Relaxed structures from a DFT study of C on Sc's site in Sc2O3 (Ia-3)

They can include metastable forms and reference structures, such as a clean host or a free molecule. Learned potentials proposed many of the starting structures, and made any amorphous part.

A periodic cell (CO48Sc31, charge -1), relaxed in r2SCAN with forces of up to 0.32 eV/Å left:
80
Lattice="0 0 -9.8336 0 9.8336 0 9.8336 0 0" pbc="T T T"
Sc 4.911 0.023 -9.82
Sc 0.025 0.062 -9.813
Sc 0.015 4.943 -9.814
Sc 7.408 7.056 -9.816
Sc 2.551 7.746 -9.774
O 3.697 1.443 -9.125
O 6.315 3.637 -8.919
O 1.419 6.245 -8.853
O 8.532 8.567 -8.864
O 4.174 8.297 -8.752
O 0.938 3.531 -8.552
O 8.905 1.393 -8.533
O 5.906 6.299 -8.535
O 6.246 0.94 -8.443
O 3.629 4.039 -8.449
O 8.579 5.874 -8.425
O 1.501 8.944 -8.088
Sc 4.877 2.421 -7.757
Sc 0.067 7.428 -7.602
Sc 2.098 4.89 -7.383
Sc 7.039 4.927 -7.384
Sc 7.699 9.822 -7.365
Sc 4.855 7.425 -7.129
Sc 0.019 2.425 -7.038
C 1.739 9.142 -6.677
O 1.472 0.695 -6.382
O 8.574 3.923 -6.339
O 3.584 5.942 -6.334
O 6.085 8.9 -6.328
O 5.897 3.577 -6.234
O 0.879 6.178 -6.187
O 8.72 8.367 -6.186
O 3.061 8.743 -6.218
O 4.108 1.594 -6.09
O 8.517 1.242 -5.873
O 1.384 3.525 -5.873
O 6.277 6.218 -5.872
Sc 4.875 0.106 -4.998
Sc 7.366 2.789 -4.962
Sc 4.897 4.943 -4.96
Sc 2.339 7.081 -5.004
Sc 0.088 9.656 -4.994
Sc 2.518 2.084 -4.939
Sc 9.813 4.857 -4.888
Sc 7.293 7.695 -4.887
O 6.299 1.281 -4.042
O 3.507 3.651 -3.994
O 8.424 6.176 -3.958
O 1.427 8.508 -3.833
O 0.944 1.356 -3.671
O 3.947 6.374 -3.681
O 5.807 8.489 -3.65
O 8.859 3.484 -3.633
O 6.197 3.987 -3.553
O 1.26 5.86 -3.554
O 3.63 0.939 -3.513
O 8.559 8.847 -3.517
Sc 4.924 2.478 -2.819
Sc 9.825 7.37 -2.747
Sc 7.047 0.003 -2.486
Sc 2.811 4.961 -2.493
Sc 2.111 0.019 -2.42
Sc 7.708 4.902 -2.45
Sc 0.026 2.453 -2.138
Sc 4.91 7.413 -2.125
O 8.593 0.914 -1.368
O 1.292 4.008 -1.428
O 6.214 5.88 -1.397
O 3.639 8.915 -1.423
O 5.926 1.424 -1.341
O 4.005 3.586 -1.333
O 8.893 6.305 -1.269
O 0.948 8.458 -1.155
O 3.516 6.23 -0.961
O 6.379 8.56 -0.986
O 1.392 1.323 -0.939
O 8.467 3.626 -0.942
Sc 7.377 2.12 -0.008
Sc 2.503 2.837 -0.022
Sc 4.935 4.939 -0.012

A periodic cell (CO48Sc31, atomic moments summing to 0.6 μB), relaxed in r2SCAN with forces of up to 0.40 eV/Å left:
80
Lattice="0 0 -9.8336 0 9.8336 0 9.8336 0 0" pbc="T T T"
Sc 4.902 0.001 -9.768
Sc 4.936 4.912 -9.824
Sc 2.57 7.722 -9.815
O 3.66 1.405 -9.071
O 6.307 3.612 -8.9
O 1.396 6.286 -8.852
O 8.527 8.539 -8.868
O 4.091 8.314 -8.652
O 8.904 1.402 -8.551
O 0.948 3.56 -8.559
O 5.915 6.281 -8.535
O 6.25 0.924 -8.419
O 3.634 4.022 -8.426
O 8.567 5.833 -8.431
O 1.348 9.133 -8.281
Sc 4.868 2.383 -7.722
Sc 9.784 7.275 -7.679
Sc 2.127 4.927 -7.365
Sc 7.016 4.887 -7.376
Sc 7.747 9.829 -7.367
Sc 9.809 2.515 -7.078
Sc 4.932 7.386 -7.098
C 1.758 9.461 -7.078
O 1.322 0.742 -6.529
O 2.48 8.66 -6.414
O 8.57 3.973 -6.319
O 3.63 5.937 -6.309
O 6.183 8.889 -6.313
O 5.881 3.536 -6.208
O 0.909 6.236 -6.188
O 8.914 8.435 -6.176
O 4.049 1.436 -6.115
O 8.519 1.287 -5.854
O 1.407 3.529 -5.891
O 6.343 6.199 -5.86
Sc 4.961 0.051 -4.925
Sc 2.574 2.106 -4.925
Sc 7.38 2.811 -4.929
Sc 0.038 4.889 -4.889
Sc 4.936 4.937 -4.933
Sc 2.472 7.085 -4.916
Sc 7.368 7.699 -4.904
Sc 9.781 9.806 -4.806
O 6.355 1.282 -3.985
O 3.541 3.632 -3.997
O 8.479 6.2 -3.96
O 1.403 8.558 -3.909
O 0.97 1.396 -3.691
O 8.9 3.513 -3.632
O 4.019 6.298 -3.614
O 5.916 8.44 -3.608
O 3.66 0.943 -3.494
O 6.225 3.983 -3.531
O 1.329 5.875 -3.535
O 8.574 8.882 -3.481
Sc 4.951 2.464 -2.797
Sc 0.041 7.364 -2.767
Sc 2.848 4.932 -2.471
Sc 7.737 4.917 -2.454
Sc 2.149 0.011 -2.433
Sc 7.025 9.83 -2.433
Sc 0.034 2.482 -2.128
Sc 4.946 7.39 -2.114
O 8.574 0.953 -1.405
O 1.306 4.005 -1.419
O 6.23 5.859 -1.382
O 3.655 8.896 -1.41
O 5.901 1.4 -1.3
O 4.013 3.558 -1.313
O 8.914 6.316 -1.276
O 0.966 8.456 -1.196
O 1.393 1.315 -0.961
O 8.472 3.634 -0.937
O 3.532 6.21 -0.937
O 6.363 8.548 -0.929
Sc 9.812 0.062 -0.055
Sc 7.361 2.12 0.001
Sc 2.511 2.819 -0.004
Sc 0.037 4.929 -0.021
Sc 7.392 7.036 -0.002
